Computed values

crystal & space group & case & method & remark & atomic volume [Å³ per atom] & lab value \\
\hline
hexagonal Hf3 N8 Si3 & P-6 & - & MACE-MPA-0+D3(BJ) (machine-learned potential) & - & 13.1 & - \\
tetragonal S4 Ti1 Zr1 & I-4m2 & - & PET-OMat-S (machine-learned potential) & - & 22.6 & - \\
CdZnSSe & Amm2 & - & rev-vdW-DF2 & - & 20.8 & - \\
rock salt YAs & Fm-3m & - & DFT (PBEsol) & - & 23.7 & volume = 24.21 Å³/atom (diffraction) \\
rock-salt TiN & Fm-3m & at 3 GPa & PET-OMAD-S (machine-learned potential) & - & 9.2 & TiN (Fm-3m) at ambient pressure: volume = 9.49 Å³/atom (diffraction) \\
Pb2HfSnO6 & P4mm & - & DFT (r2SCAN) & - & 13.9 & - \\
orthorhombic O1 Pb1 & Pmn2$_1$ & +1.6% equibiaxial strain in (010) & DFT-LDA & doubtful & 18.0 & unstrained O1 Pb1 (P4/nmm): volume = 19.83 Å³/atom (295 K, diffraction) \\
BaS2 & I4/mmm & - & DFT (r2SCAN) & - & 28.9 & BaS2 (C2/c): volume = 29.04 Å³/atom (diffraction) \\